Formula & Symmetry & Case & Theory & Remark & Theoretical min. direct gap [eV] & experiment \\
\hline
BiPO4(100) & Cmcm, orthorhombic & 10.5 Å thick layer & HSEsol & - & 4.837 & - \\
InGaTe (indium gallium telluride) & P3m1, trigonal & (11-20)-oriented surface, 4.2 Å thick layer & HSE06 & - & 1.107 & - \\
SnSe (tin selenide) & P21/m, monoclinic & 2D sheet, 1 layer thick & rVV10 & doubtful: the cells may differ in a second way, such as a distortion that only some of them made, so their differences needn't come from the stated change & 0.832 & bulk SnSe (orthorhombic layered, Pnma): smallest direct gap = 1.06 eV (single crystal, 300 K, spectroscopic ellipsometry) \\
KCNSe(010) & Pbcm, orthorhombic & 6.7 Å thick layer & HSE06@PBE & - & 4.742 & - \\
ordered Mg0.5Zn0.5S(010) & Pmc21, orthorhombic & 20.3 Å thick layer & PBEsol & - & 2.589 & - \\
KNCO & R3m, rhombohedral & - & HISS & - & 6.712 & - \\
Mg3Pb4Se7 (magnesium lead selenide) & C2/m, monoclinic & - & r²SCAN & - & 1.545 & - \\
Hf3Ti2S4Se6 & Cm & sheet, 1 layer & rVV10 & - & 0.161 & - \\
ordered GaP0.5Sb0.5(110) & I-42d, tetragonal & 12.3 Å thick layer & HISS & - & 2.094 & - \\
FeAsTe(010) & P21/c, monoclinic & 6.0 Å thick layer & r²SCAN & - & 0.254 & - \\
Cs2ZnSnTe4 (cesium zinc tin telluride) & I-42m, tetragonal & (100)-oriented surface, 9.0 Å thick layer & HSE06 & - & 2.209 & - \\
KCuH2 (potassium copper hydride) & C2/m, monoclinic & (110)-oriented surface, 4.2 Å thick layer & PBEsol & - & 1.746 & - \\
ordered AgTe0.5S0.5(100) & Cmc21, orthorhombic & 4.4 Å thick layer & LDA & - & 1.290 & - \\
CaMgF4 (calcium magnesium fluoride) & C2/c, monoclinic & (110)-oriented surface, 9.6 Å thick layer & HSE06 & - & 7.911 & - \\
Bi2Sb4S4Te5 & Cm, monoclinic & 2D sheet, 1 layer thick & rVV10 & - & 0.775 & - \\
Y4SnTe4 (yttrium tin telluride) & C2/m, monoclinic & (010)-oriented surface, 4.3 Å thick layer & HSE06 & - & 0.892 & - \\